{"formula": "BaPb(CO3)2", "sg": "C2/c", "xc": "DFT-HSE06", "calculated direct gap Eg^dir [eV]": 6.00, "calculated electronic band gap Eg with SOC included [eV]": 5.34, "calculated min. direct gap (incl. SOC) [eV]": 5.42}
{"formula": "CaTi5O11", "sg": "Pnma", "xc": "DFT-HSE06", "calculated direct gap Eg^dir [eV]": 4.50, "calculated electronic band gap Eg with SOC included [eV]": 4.17}
{"formula": "Zn3TeO6", "sg": "C2/c", "xc": "DFT-HSE06", "calculated direct gap Eg^dir [eV]": 3.52, "calculated electronic band gap Eg with SOC included [eV]": 3.24, "calculated min. direct gap (incl. SOC) [eV]": 3.52}
{"formula": "CaMgCo2F8", "sg": "Cmmm", "xc": "DFT-HSE06", "calculated direct gap Eg^dir [eV]": 5.14}
{"formula": "Co(OH)2", "sg": "C2/m", "xc": "DFT-HSE06", "calculated direct gap Eg^dir [eV]": 4.11}
{"formula": "nickel tungstate", "sg": "P2_1/c", "measured": "NiWO4 (P2/c): smallest direct gap 3.0 eV (nanostructure, UV-Vis-NIR absorbance); NiWO4 (wolframite, P2/c): band gap 2.97 eV", "xc": "DFT-HSE06", "calculated direct gap Eg^dir [eV]": 1.85, "calculated electronic band gap Eg with SOC included [eV]": 1.80}
{"formula": "Na2MgF4", "sg": "Pbam", "xc": "DFT-HSE06", "calculated direct gap Eg^dir [eV]": 8.84, "calculated electronic band gap Eg with SOC included [eV]": 8.84}
{"formula": "K2NaBiF6", "sg": "P2_1/c", "xc": "DFT-r2SCAN", "calculated direct gap Eg^dir [eV]": 5.57, "calculated electronic band gap Eg with SOC included [eV]": 4.59}
{"formula": "La8Ga2Ti2O19", "sg": "Pm", "xc": "DFT-HSE06", "calculated direct gap Eg^dir [eV]": 4.19, "calculated electronic band gap Eg with SOC included [eV]": 3.95}
{"formula": "Hf2ZrAu4Sn4", "sg": "I-42m", "xc": "DFT-r2SCAN", "calculated direct gap Eg^dir [eV]": 1.00, "calculated electronic band gap Eg with SOC included [eV]": 0.55}
{"formula": "Ca3CoN3", "sg": "Cmcm", "xc": "DFT-HSE06", "calculated direct gap Eg^dir [eV]": 1.29}
{"formula": "Rb2Ag2F7", "sg": "P-1", "xc": "DFT-HSE06", "calculated direct gap Eg^dir [eV]": 1.23}
{"formula": "K2AgCuF6", "sg": "Fm-3m", "xc": "DFT-HSE06", "calculated direct gap Eg^dir [eV]": 1.22}
{"formula": "CsLi2Br3", "sg": "Pbcn", "xc": "r²SCAN+rVV10", "calculated direct gap Eg^dir [eV]": 5.20}
{"formula": "Li2CaCeS4", "sg": "P2/m", "xc": "DFT-HSE06", "calculated direct gap Eg^dir [eV]": 2.34, "calculated electronic band gap Eg with SOC included [eV]": 1.96, "calculated min. direct gap (incl. SOC) [eV]": 2.24}
{"formula": "Ca4Se3S", "sg": "P2/c", "xc": "DFT-HSE06", "calculated direct gap Eg^dir [eV]": 3.02, "calculated electronic band gap Eg with SOC included [eV]": 2.90, "calculated min. direct gap (incl. SOC) [eV]": 2.90}
{"formula": "KPbMnCl5", "sg": "C2/c", "xc": "r²SCAN+U+rVV10", "calculated direct gap Eg^dir [eV]": 4.22, "calculated electronic band gap Eg with SOC included [eV]": 3.47}
{"formula": "CaZn2(PO4)2", "sg": "P-1", "xc": "DFT-HSE06", "calculated direct gap Eg^dir [eV]": 5.94, "calculated electronic band gap Eg with SOC included [eV]": 5.89}
{"formula": "perovskite lanthanum yttrium oxide", "xc": "DFT-HSE06", "calculated direct gap Eg^dir [eV]": 6.33, "calculated electronic band gap Eg with SOC included [eV]": 6.31}
{"formula": "weberite-type Ag2NiCrF7", "xc": "r²SCAN+U", "calculated direct gap Eg^dir [eV]": 1.95}
{"formula": "Hf2Pt2GaBi", "sg": "I-42d", "xc": "DFT-HSE06", "calculated direct gap Eg^dir [eV]": 1.10, "calculated electronic band gap Eg with SOC included [eV]": 0.99, "calculated min. direct gap (incl. SOC) [eV]": 0.99}
{"formula": "PdP2O6", "sg": "C2/c", "xc": "DFT-HSE06", "calculated direct gap Eg^dir [eV]": 3.98, "calculated electronic band gap Eg with SOC included [eV]": 3.86}
{"formula": "bismuth magnesium titanate", "sg": "P4mm", "xc": "DFT-HSE06", "calculated direct gap Eg^dir [eV]": 3.39, "calculated electronic band gap Eg with SOC included [eV]": 2.02, "calculated min. direct gap (incl. SOC) [eV]": 2.93}
{"formula": "Li4Co3OF11", "sg": "P1", "xc": "DFT-HSE06", "calculated direct gap Eg^dir [eV]": 3.35}
{"formula": "K2NpSnS4", "sg": "P2/m", "xc": "DFT-HSE06", "calculated direct gap Eg^dir [eV]": 1.35}
{"formula": "Bi2Se2S", "sg": "Immm", "xc": "DFT-HSE06", "calculated direct gap Eg^dir [eV]": 0.85, "calculated electronic band gap Eg with SOC included [eV]": 0.10, "calculated min. direct gap (incl. SOC) [eV]": 0.10}
{"formula": "AgZn2F6", "sg": "P42/mnm", "xc": "DFT-HSE06", "calculated direct gap Eg^dir [eV]": 2.55}
{"formula": "hexagonal rubidium hexafluorogermanate", "sg": "P6_3mc", "xc": "DFT-r2SCAN", "calculated direct gap Eg^dir [eV]": 7.29}
{"formula": "Ag2TcF6", "sg": "P4_2/mnm", "xc": "DFT-HSE06", "calculated direct gap Eg^dir [eV]": 4.07}
{"formula": "SrScInBr6", "sg": "P-31c", "xc": "DFT-HSE06", "calculated direct gap Eg^dir [eV]": 3.17, "calculated electronic band gap Eg with SOC included [eV]": 3.00}
{"formula": "Rb2AgMgCl5", "sg": "Cmc2_1", "xc": "DFT-HSE06", "calculated direct gap Eg^dir [eV]": 4.40, "calculated electronic band gap Eg with SOC included [eV]": 4.34}
{"formula": "Li(NH3)2NH2", "sg": "C222_1", "xc": "DFT-HSE06", "calculated direct gap Eg^dir [eV]": 4.48, "calculated electronic band gap Eg with SOC included [eV]": 4.19}